* FeB-type YNi [Pnma], +0.75% biaxial strain in the (100) plane: SevenNet-0 (machine-learned potential) volume per atom 20 A^3/atom; vs expt.: unstrained YNi (Pnma): volume 20.34 Å³/atom (diffraction)
* WMo3S4Se4 [P3m1]: GFN1-xTB (tight binding) (remark: doubtful: it relaxed to a cell whose proportions differ from the given one's by over 8%) volume per atom 18 A^3/atom
* SnSi5 [C2/m], -1.5% biaxial strain in the (100) plane: GFN1-xTB (tight binding) volume per atom 23 A^3/atom
* H2CdO2 [P-3m1], -0.5% equibiaxial strain in (0001): LDA volume per atom 9 A^3/atom; vs expt.: unstrained H2CdO2 (Cm): volume 9.85 Å³/atom (diffraction)
* ScCu2InO4 [P312]: PBEsol volume per atom 13 A^3/atom
* NbTi3O8 [P2/m]: SevenNet-l3i5 (machine-learned potential) volume per atom 11 A^3/atom
* Sn2GeSi [P-4m2], -0.5% uniaxial strain along [110]: LAK volume per atom 29 A^3/atom
* AgCu3O2 [R-3m]: PBEsol volume per atom 14 A^3/atom
* Ba2ZrSnO6 [P4/mmm]: PBEsol volume per atom 14 A^3/atom
* AuCo2Sn [P-6m2], spins alternating (10-10) planes: PBEsol volume per atom 16 A^3/atom
* W3TaS4Se4 [P3m1], +0.8% equibiaxial strain in (0001): GFN1-xTB (tight binding) volume per atom 18 A^3/atom
* Ta2S5 [C2/m], pressure: 2 GPa: PBEsol volume per atom 24 A^3/atom